Computed values

Q: What does PBE give for LiBaHTe (space group P3m1) (compare: mixture)?
A: The DFT-PBE atomic volume is 23.90 Å3/atom and the GGA-PBE formation energy E_form is -1.103 eV atom⁻¹.

Q: What does PBE give for β-Bi2Pd (compare: structure)?
A: The DFT-PBE atomic volume is 25.49 Å3/atom and the GGA-PBE formation energy E_form is -0.211 eV atom⁻¹.
As measured, it has a volume of 24.46 Å³/atom (diffraction).

Task: estimate the PBE result for LiAlC2O6 (space group R-3, No. 148) (compare: mixture).
Answer: DFT-PBE atomic volume 9.07 Å3/atom and GGA-PBE formation energy E_form -1.925 eV atom⁻¹